DFT results

[r2SCAN] ordered SrIn1.5Al0.5 (space group P3m1, trigonal): volume = 28.7 Å³ per atom
[HSE06] ZnCN2 (space group I-42d, tetragonal): volume = 13.4 Å³ per atom; vs measured: volume 13.16 Å³/atom (293 K, diffraction)
[r2SCAN] AlPt3U2(310) slab (space group C2/m, monoclinic): surface energy = 1.23 J/m²
[r2SCAN] La4Rh3 (space group I-43d): volume = 25.9 Å³ per atom; vs measured: volume 25.70 Å³/atom (diffraction)
[r²SCAN+rVV10] ScGeSe3 (space group R-3, rhombohedral), neutral vacancy on the Se sublattice: change of the net moment by a vacancy = 0.00 μB
[HSE06] chalcopyrite GaCuSe2: theoretical least direct gap = 1.39 eV; vs measured: band gap 1.68 eV (chalcopyrite, 300 K)
[PBE0] Ti8MgCa3F40 (space group Cm, monoclinic): magnetic moment = 0.00 μB per atom
[r2SCAN] IrLiB (space group Fddd, orthorhombic): magnetic moment = 0.00 μB per atom